formula  space group  system  method  remark  result  experiment
rhombohedral Zr3Si3N8  #146  -4.5% (0001) biaxial strain  TPSS  -  calculated E_g 2.82 eV  -
Pb6S3Se2Te  P4/mmm  -  WC  -  calculated E_g 0.00 eV  -
orthorhombic Ge3Si5  #25  +1% (001) biaxial strain  PET-OMat-S (machine-learned potential)  -  lowest optical phonon frequency at Γ (imaginary shown as negative) 85.37 cm⁻¹  -
trigonal Se  #152  -3% (0001) biaxial strain  PET-OMat-S+D3(BJ) (machine-learned potential)  -  mean atomic volume 24.3 Å³ per atom  unstrained Se (P3221): volume 27.10 Å³/atom (diffraction)
trigonal In2GaSeS3  #156  P = 4.5 GPa  r2SCAN+rVV10  -  average DOS within approximately ±0.2 eV of the Fermi level 0.451 states/eV per atom  -
InAlSb2  P-4m2  -2.25% biaxial strain in the (001) plane  GGA-PBE  without LO-TO splitting  highest-frequency Γ mode without LO–TO splitting 309 cm⁻¹  -
monoclinic Pb4Sn3Te7  #12  +3% strain along [100], no Poisson relaxation  GGA-PBE  doubtful  hole eff. mass (directional harmonic avg.) 0.115 m₀  -
rhombohedral CoIrNi2Si8  #166  -  PET-OMAD-S (machine-learned potential)  -  mean atomic volume 13.4 Å³ per atom  -
tetragonal Mn2CoPd  #123  -1% [001] uniaxial strain  GGA-PBEsol  -  average DOS within approximately ±0.2 eV of the Fermi level 0.569 states/eV per atom; mean Fermi velocity ⟨v_F⟩ 3.258 10⁵ m/s; spin polarization around the Fermi energy 55.09 %; largest single-site spin moment (m_max) 3.433 μB; total energy per atom referenced to zero strain 0.505 meV per atom; uniaxial stress (tension positive) -1.287 GPa  -
tetragonal YRu4Al8  #139  -  PET-OMat-S (machine-learned potential)  -  lowest optical phonon frequency at Γ (imaginary shown as negative) 72.85 cm⁻¹  -
BaSrHfTiO6  Pmmm  -  LDA  doubtful: it includes the strain energy of another functional's geometry  formation energy from the elements -3.58 eV/atom  -
tetragonal Li4NbO4  #87  +2% (001) biaxial strain  PET-OMat-S (machine-learned potential)  -  total energy per atom referenced to zero strain 2.978 meV per atom; avg. in-plane stress (+ = tension) 2.373 GPa  -